First-principles data

MACE-MPA-0 (machine-learned potential) predicts that GaAuO$_2$ [#166] (P = 20 GPa) has a volume of 11 Å³/atom.
LDA predicts that rhombohedral KNbO3 [R3m] (+1% biaxial strain in the (10-10) plane) has a volume of 13 Å³/atom. In the lab, unstrained KNbO3 (P4mm) shows a volume of 12.98 Å³/atom (diffraction).
MACE-MPA-0 (machine-learned potential) predicts that ZnBa$_2$O$_2$Br$_2$ [#12] has a volume of 26 Å³/atom.
r2SCAN+rVV10 gives CdNi$_6$Ta [#123] a volume of 12 Å³/atom.
r²SCAN gives Al$_2$AgNiRu [#107] (biaxial ε$_∥$ = +0.75%, (001) plane) a volume of 14 Å³/atom.
GGA-PBEsol predicts that antimony trifluoride [#63] (remark: doubtful: two programs disagree under PBEsol) has a volume of 14 Å³/atom. In the lab, SbF3 (Ama2) shows a volume of 16.76 Å³/atom (diffraction).
MACE-MPA-0+D3(BJ) (machine-learned potential) predicts that HgPtCl6 [C2/m] has a volume of 25 Å³/atom.
GGA-PBEsol gives ordered Ga$_{0.25}$Al$_{0.75}$N [#160] a volume of 11 Å³/atom.